Crystal, Space group, Case, Method, Remark, Result, lab value
orthorhombic Ni3PdIr2Si3, No. 38, -, DFT (r2SCAN), -, mean Ir–neighbor distance (11 nearest neighbors) 2.655 Å, -
2H-gallium phosphide, -, -, DFT (LDA), -, lattice constant a 3.801 Å; unit-cell parameter c 6.271 Å, "GaP (P63mc): a = 3.839, c = 6.34 Å (nanostructure, powder X-ray diffraction)"
orthorhombic W2TaCN2, No. 38, -, MACE-MPA-0 (machine-learned potential), -, lowest q = 0 optical phonon frequency ν_opt (minus sign if imaginary) 107.5 cm-1, -
Sb4SeTe5, C2/m, "(010) surface, 6.3 Å film", PET-MAD-S 1.6 (machine-learned potential), -, surface formation energy 0.44 J/m², -
monoclinic ZrHf3C2N2, No. 6, -, DFT (LDA), -, density of states within about 0.4 eV of the Fermi energy 0.223 states/eV per atom, -
BiSb3Te6, -, "P substituting for Te (site 3 of 6) in a sheet, 1 in 18", PET-MAD-S 1.6 (machine-learned potential), -, ΔE_sub 0.85 eV, -
tetragonal ZnHg2SeTe2, No. 119, -, DFT (LDA), doubtful: it includes the strain energy of another functional's geometry, E_form -0.13 eV atom⁻¹, -
trigonal tungsten mononitride, No. 164, -, DFT-PBE, -, density of states within about 0.4 eV of the Fermi energy 0.416 states/eV per atom, -